DFT results

In the lab, Se2Ti (P-3m1) shows a C11 of 120 GPa (trigonal, single crystal, inelastic neutron scattering) and a C12 of 42 GPa. Calculations on 1T-Se2Ti (#164) with SCAN yield an effective isotropic shear modulus μ of 20.0 GPa, an isotropic modulus of elasticity E of 48.9 GPa, a Poisson's ratio (polycrystalline average) of 0.222, an elastic modulus C11 of 112 GPa, an elastic modulus C12 of 24.1 GPa and an elastic modulus C13 of 8.1 GPa.

Calculations on ZnSO4·7H2O (#19) with rev-vdW-DF2 yield an elastic modulus C33 of 36.5 GPa, an elastic modulus C44 of 12.2 GPa and an elastic modulus C66 of 19.0 GPa.

Experiment gives Ru (P63/mmc) a bulk modulus of 320.8 GPa (300 K). Calculations on hcp Ru with MS2 yield a B0 of 351 GPa.

With DFT-PBE, we obtain for BiPS4 (Ibca) a ΔEf of -0.30 eV atom⁻¹.

With vdW-DF2, we obtain for cubic double perovskite Ba2MgO6W a ΔEf of -3.10 eV atom⁻¹.

As measured, Mg2Si (Fm-3m) has a shear modulus of 47.6 GPa (Voigt average from measured stiffnesses), a Young's modulus of 117 GPa, a Poisson's ratio of 0.18, a C11 of 121 GPa and a C12 of 22 GPa (300 K). With DFT-PBE, we obtain for antifluorite Mg2Si an effective isotropic shear modulus μ of 45.6 GPa, an isotropic modulus of elasticity E of 107 GPa, a Poisson's ratio (polycrystalline average) of 0.171, an elastic modulus C11 of 116 GPa, an elastic modulus C12 of 23.1 GPa and an elastic modulus C13 of 23.1 GPa.

When BiIO4 (Pca21) is measured, a = 5.658, b = 11.039, c = 5.748 Å (296 K, diffraction, on the paper's own axes). Calculations on BiIO4 (#29) with rev-vdW-DF2 yield a lattice parameter along the a axis of 5.650 Å, a unit-cell edge length b of 11.072 Å and a lattice parameter c of 5.730 Å.

Calculations on Nb2O15Pb2Se4 (#15) with hybrid DFT (HSE06) yield a lattice parameter along the a axis of 26.676 Å, a unit-cell edge length b of 7.126 Å, a lattice parameter c of 7.747 Å and a beta of 94.47 deg.

Measurements on SiP2O7 (Pa-3) find a = 7.46 Å (cubic high-temperature form, X-ray powder diffraction). With vdW-DF3-opt2, we obtain for SiP2O7 (Pa-3) a lattice parameter along the a axis of 7.677 Å.

Measurements on LaScO3 (Pnma) find a band gap of 6.0 eV (onset of optical conductivity). With r2SCANh, we obtain for orthorhombic LaScO3 (Pnma) (on the r2SCAN structure) a computed Eg^dir of 5.51 eV.

Experimentally, KZnF3 (Pm-3m) has an electronic permittivity of 2.17 (single crystal, infrared reflectivity at room temperature). Calculations on perovskite KZnF3 (Pm-3m) with HSE06+D3 yield a high-frequency dielectric constant of 2.19.

In experiments on GaZr2 (I4/mcm), the formation enthalpy is -160.2 kJ/mol (powder, high-temperature direct synthesis calorimetry). Calculations on GaZr2 (#140) with revPBE yield a ΔEf of -0.46 eV atom⁻¹.

With r2SCAN+rVV10, we obtain for ClFeO (#59) an elastic modulus C33 of 34.7 GPa, an elastic modulus C44 of 13.5 GPa and an elastic modulus C66 of 56.4 GPa.

Calculations on RbTiO(AsO4) (Pna21) with r2SCAN0 yield a high-frequency dielectric constant of 3.17.

In the lab, Cu2S4SiZn (Pmn21) shows a volume of 18.26 Å³/atom (296 K, diffraction). Calculations on wurtzite-stannite Cu2S4SiZn with MS2 yield an atomic volume of 17.9 Å3/atom.

Experimentally, GaS8V4 (F-43m) has a = 9.665 Å (295 K, synchrotron powder X-ray diffraction). Calculations on GaS8V4 (#216) with r2SCANh yield a lattice parameter along the a axis of 9.827 Å.

In experiments on AlN (P63mc), the refractive index is 2.1 (wurtzite, at 555 nm, 300 K). Calculations on wurtzite AlN (on the r2SCAN structure) with r2SCAN with independent particles and G0W0's gap, at 589 nm yield a refractive index n of 1.97 and a double refraction of 0.0361.

Experiment gives Br4Ti (Pa-3) a volume of 35.67 Å³/atom (diffraction). With LAK, we obtain for cubic Br4Ti an atomic volume of 35.1 Å3/atom.

Experimentally, Ag7P3PbS12 (P21/c) has a volume of 21.37 Å³/atom (293 K, diffraction). With rVV10, we obtain for Ag7P3PbS12 (#14) an atomic volume of 22.2 Å3/atom.

In the lab, GaMnNi2 (Fm-3m) shows an ordered moment of 0.24 μB (L2_1, for Ni, extrapolated to 0 K, polarised neutron scattering) and an ordered moment of 2.27 μB (for Mn, 230 K, Mn on Mn site). Calculations on L21 GaMnNi2 with BEEF-vdW yield a spin magnetic moment μS on the nickel atom of 0.40 Bohr magnetons and a spin magnetic moment μS on the manganese atom of 3.47 Bohr magnetons.

When CuHf2 (I4/mmm) is measured, the volume is 18.64 Å³/atom (diffraction). Calculations on MoSi2-type CuHf2 with vdW-DF3-opt2 yield an atomic volume of 18.3 Å3/atom.

In the lab, LiCa3OsO6 (R-3c) shows a volume of 12.17 Å³/atom (290 K, diffraction). With r2SCAN+D3, we obtain for LiCa3OsO6 (R-3c) an atomic volume of 11.9 Å3/atom.

Measurements on BaCu2GeS4 (P3121) find a band gap of 2.47 eV (powder). With r2SCAN0, we obtain for BaCu2GeS4 (#152) (on the r2SCAN structure) a computed Eg^dir of 3.33 eV.

As measured, Ca2N (R-3m) has a bulk modulus of 45 GPa (synchrotron powder XRD in a diamond-anvil cell at room temperature). With BLYP, Reuss's bound, as under hydrostatic pressure, we obtain for Ca2N (R-3m) a B0 of 30 GPa.